At the r2SCAN+D4 level, wurtzite AlAs [P63mc] (-2.4% uniaxial strain along [11-20]) shows a volume of 22.4 Å^3/atom. Measurements on unstrained AlAs (F-43m) find a volume of 22.67 Å³/atom (diffraction).
According to BLYP, a 2D form of VSSe (remark: doubtful) has an ionisation energy of 5.61 eV.
At the GFN1-xTB (tight binding) level, ZrWS<sub>4</sub> [No. 187] (remark: doubtful: it relaxed to a cell whose proportions differ from the given one's by over 8%) shows a N(E) within ~0.2 eV of E<sub>F</sub> of 0.184 states/eV per atom.
According to PET-OMat-S (machine-learned potential), Ba2ZnWO6 [Fm-3m] has a volume of 14.1 Å^3/atom. In the lab, Ba2ZnWO6 (Fm-3m) shows a volume of 13.37 Å³/atom (diffraction).
According to PBE+D3(BJ), In<sub>3</sub>GaSe<sub>4</sub> [No. 156] has an elastic tensor component C<sub>13</sub> of 11.34 GPa, an elastic tensor component C<sub>33</sub> of 37.56 GPa and an elastic tensor component C<sub>44</sub> of 8.52 GPa.
According to PET-OMat-S (machine-learned potential), PtNi<sub>3</sub>SiGe<sub>3</sub> [No. 6] has a shear modulus (VRH average) of 51.40 GPa and a Hill-averaged Young's modulus of 137.3 GPa.
At the GGA-PBE level, InAlO<sub>3</sub> [No. 221] shows a K<sub>0</sub> of 179 GPa.
According to r²SCAN, RbCa<sub>4</sub>AsO<sub>3</sub> [No. 187] (-1.6% strain applied along the [0001] axis) has a volume of 24.1 Å^3/atom.